Computed values

r2SCAN meta-GGA run on (1 1 0)-oriented CsBr2 surface in I4/mmm, #139, 3.4 Å film finished: VBM depth below vacuum = 5.74 eV
MS-PBEl run on KPtO6I in P312, (11-20) surface, 5.2 Å film finished: VBM depth below vacuum = 5.96 eV
MS-PBEl run on (10-10)-oriented NaGeSb surface in P63mc, #186, 3.5 Å film finished: VBM depth below vacuum = 4.61 eV
HSE06 hybrid DFT run on CaInBr3, (010)-oriented film, about 14 Å thick, with Tl for the outermost In finished: VBM depth below vacuum = 5.67 eV
HSEsol run on (11-20)-oriented Sc2Te3 surface in R-3, #148, 3.5 Å film finished: VBM depth below vacuum = 5.52 eV
DFT (PBEsol) run on (0 1 0)-oriented AgCuSnTe3 surface in P21/m, #11, 6.4 Å film finished: VBM depth below vacuum = 4.87 eV
r²SCAN+D3(BJ) run on ZrS2 in R-3m, sheet, 3 layers finished: VBM depth below vacuum = 6.76 eV; vs experiment: ZrS2 (P-3m1): ionisation energy = 6.9 eV (single crystal, (001) face, photoemission threshold)
HSE06 hybrid DFT run on (0 1 0)-oriented B4P2AsSb surface in Cm, #8, 5.0 Å film finished: VBM depth below vacuum = 5.72 eV
mBEEF run on InAlTe3 in P21/c, (010) surface, 12.2 Å film finished: VBM depth below vacuum = 6.00 eV
r2SCAN meta-GGA run on (0 1 0)-oriented SrCaZnAs2 surface in Cmc21, #36, 8.2 Å film finished: VBM depth below vacuum = 2.59 eV
HISS run on GaAl4P2As3 in I-4m2, (100) surface, 4.0 Å film finished: VBM depth below vacuum = 6.41 eV
r2SCAN meta-GGA run on GeP in R3m, sheet, 4 layers (remark: doubtful) finished: VBM depth below vacuum = 4.91 eV
HSE06 hybrid DFT run on HgPbO3 in R-3, (11-20) surface, 8.7 Å film finished: VBM depth below vacuum = 7.29 eV
HSE06 hybrid DFT run on (11-20)-oriented Ga2Al2NP3 surface in R3m, #160, 3.7 Å film finished: VBM depth below vacuum = 6.32 eV
r2SCAN meta-GGA run on (10-10)-oriented KBiS2 surface in P-3m1, #164, 10.5 Å film finished: VBM depth below vacuum = 5.14 eV
HSE12+SOC run on (0 1 0)-oriented Ba3MgGe2 surface in Ibam, #72, 23.0 Å film finished: VBM depth below vacuum = 2.22 eV
HSE06+D3 run on LaBrI2 in Cmcm, #63, two-dimensional (2D) nanosheet, 1 layer finished: VBM depth below vacuum = 6.89 eV
TASK run on SbP in R3m, sheet, 1 layer (remark: doubtful) finished: VBM depth below vacuum = 5.32 eV
DFT (PBEsol) run on (0 1 0)-oriented LiLa2O3H surface in Immm, #71, 7.5 Å film finished: VBM depth below vacuum = 4.24 eV
DFT-LDA run on HMnCl3 in P-1, #2, two-dimensional (2D) nanosheet, 2 layers (remark: not the ground state) finished: VBM depth below vacuum = 6.16 eV
r²SCAN+rVV10 run on Hf3Zr2S4Se6, two-dimensional (2D) nanosheet finished: VBM depth below vacuum = 6.16 eV
r2SCAN meta-GGA run on (11-20)-oriented CdS surface in R3m, #160, 6.2 Å film finished: VBM depth below vacuum = 6.27 eV; vs experiment: CdS (phase not stated): ionisation energy = 7.26 eV (photothreshold)
BEEF-vdW run on (1 0 0)-oriented InAl2P2As surface in I-4m2, #119, 8.0 Å film finished: VBM depth below vacuum = 5.66 eV
TM run on TlGeF2Br in P21/m, #11, two-dimensional (2D) nanosheet, 1 layer finished: VBM depth below vacuum = 5.79 eV
DFT-LDA run on InGaTe3 in P21/c, (001) surface, 22.1 Å film finished: VBM depth below vacuum = 5.20 eV
DFT (PBEsol) run on (0 0 1)-oriented AlVO4 surface in C2/m, #12, 6.0 Å film finished: VBM depth below vacuum = 7.09 eV
HLE16 run on (11-20)-oriented SrMg5P4 surface in P-3m1, #164, 6.3 Å film finished: VBM depth below vacuum = 5.05 eV
DFT (PBEsol) run on (0 1 0)-oriented BaSnS3 surface in Pnma, #62, 3.9 Å film finished: VBM depth below vacuum = 6.36 eV
r2SCAN meta-GGA run on SrFeO2Cl in C2/m, (100) surface, 9.5 Å film (remark: not the ground state) finished: VBM depth below vacuum = 5.11 eV
r2SCAN meta-GGA run on VOF in P41212, (100) surface, 9.2 Å film finished: VBM depth below vacuum = 5.36 eV
DFT-LDA run on Sr2ZnO2I2 in I4/mmm, #139, two-dimensional (2D) nanosheet, 2 layers finished: VBM depth below vacuum = 5.52 eV
HLE16 run on (0 1 0)-oriented Cd4HgSeTe4 surface in Cm, #8, 4.5 Å film finished: VBM depth below vacuum = 6.80 eV